How well do first-principles methods describe EuNiGe3 (I4mm)?

Lattice constant a: calculated: DFT (PBEsol) 4.286 Å | lab: 4.339 Å (BaNiSn3 type, polycrystal)
Lattice constant c: calculated: DFT (PBEsol) 9.711 Å | lab: 9.88 Å (BaNiSn3-type tetragonal, 300 K, powder XRD); 9.895 Å (powder X-ray diffraction)